Calculations on Sc3PTe2 (C2/c) with r2SCAN yield a density of 5.008 g/cm³, a mean distance to the nearest neighbour of 2.737 Å, a lattice constant a of 7.120 Å, a lattice constant b of 12.05 Å, a lattice constant c of 6.924 Å and a β of the conventional cell of 109.9 °. Calculations on tetragonal MgZrCuRh (P-42m, no. 111) with MACE-MPA-0 (machine-learned potential) yield a shear modulus (Hill average) of 35.00 GPa, a Young's modulus (Hill average) of 94.14 GPa, an elastic constant C11 of 130.5 GPa, an elastic constant C12 of 86.47 GPa, an elastic constant C13 of 85.79 GPa and an elastic constant C33 of 134.0 GPa. Experiment gives C12H16Cl4N2O6Pt (P-1) a = 6.955, b = 8.519, c = 8.979 Å (173 K, X-ray diffraction, on the paper's own axes). Calculations on triclinic C12H16Cl4N2O6Pt (P-1, no. 2) (at p = 2 GPa) with r2SCAN+D3(BJ) yield a lattice constant a of 6.771 Å, a lattice constant b of 8.073 Å, a lattice constant c of 8.463 Å, a density of 2.543 g/cm³, a mean distance to the nearest neighbour of 1.226 Å and a shortest distance from C to its first shell of neighbours of 1.078 Å. Calculations on hexagonal arsenic pentoxide (P63/mmc, no. 194) with HSE06+D3 yield a calculated band gap of 3.2 eV. With PBEsol, we obtain for tetragonal BaCaNb2O6 (P4/mmm, no. 123) a formation energy of -2.9 eV/atom. Calculations on orthorhombic copper germanium selenide (Imm2, no. 44) with LDA yield a density of states within about 0.2 eV of the Fermi level of 0.156 states/eV per atom. With PBEsol, we obtain for monoclinic La3Al15Si5O37 (Cc, no. 9) (remark: doubtful: the cell isn't fully relaxed) a calculated smallest direct gap of 4.141 eV. Calculations on Rh (Im-3m) with r2SCAN-L yield a mean Fermi velocity of 3.741 10⁵ m/s and a spin polarisation near the Fermi level of -38.22 %.